DFT results

crystal, space group, system, experimental value, theory, remark, result
rhombohedral SnIn3Au2, "R3m, no. 160", "(11-20) surface plane, 9.3 Å film", -, PBEsol, doubtful, DOS near EF (about ±0.2 eV) 0.468 states/eV per atom
TaRuO4, Pmmm, -, -, PBEsol, -, enthalpy of formation -1.91 eV/atom
2H-gallium(III) antimonide, -, -, -, PBE, -, cell length a 4.381 Å; unit-cell parameter c 7.220 Å
orthorhombic ordered TaAs0.5P0.5, "Imm2, no. 44", -, -, r2SCAN, -, DOS near EF (about ±0.4 eV) 0.172 states/eV per atom
trigonal In3P2As, "P3m1, no. 156", "neutral As vacancy defect (VAs), 24-atom cell, from the pure elements", -, PBE, doubtful: it includes the strain energy of another functional's geometry, defect formation energy 1.96 eV
hcp elemental iron, "P63/mmc, no. 194", "(0001) surface plane, 3.8 Å film", "Fe (α, Im-3m): work function 4.5 eV (thermionic)", LDA, doubtful, work function Φ 5.12 eV
rhombohedral WMo3S4Se4, "R3m, no. 160", "two-dimensional structure, 2 layers", -, rVV10, -, calculated band gap 0.83 eV
tetragonal ordered In0.5Ga0.5Se, "P4/mmm, no. 123", "Si-on-Ga substitution (SiGa), 25% Si", -, rSCAN, -, DOS near EF (about ±0.4 eV) 0.346 states/eV per atom
rock-salt lithium chloride, -, "(001) surface plane, 12.7 Å film", -, LDA, -, E_vac − E_VBM 7.18 eV
layered hexagonal aluminium nitride, -, "(0001) surface plane, 10.5 Å film", "AlN (F-43m): smallest direct gap 5.93 eV (film, spectroscopic ellipsometry)", HSE06@PBE, -, calculated Eg^dir 4.610 eV
monoclinic ordered In0.5Al1.5O3, "Cm, no. 8", -, -, PBEsol, -, electron effective mass 0.34 m₀
marcasite FeS2, Pnnm, "Sb substituting for S, 1 in 16", -, MACE-MPA-0 (machine-learned potential), -, ΔE_sub 1.67 eV
monoclinic Mo5Ti2, "C2/m, no. 12", "(100) surface plane, 9.8 Å film", -, LDA, -, work function Φ 4.01 eV
chalcopyrite-type LiPN2, -, "(110) surface plane, 8.1 Å film", -, HSE06@PBE, -, E_vac − E_VBM 7.04 eV
ZrSiO4, I-4m2, "(100) surface, 3.8 Å film", "bulk ZrSiO4 (body-centred tetragonal, I41/amd): band gap 6.5 eV (approximate experimental value)", HSE06@PBE, -, calculated band gap 5.50 eV
SiSe2, Ibam, "neutral Se vacancy, 48-atom cell, Si-rich", -, LDA, -, defect formation energy 1.54 eV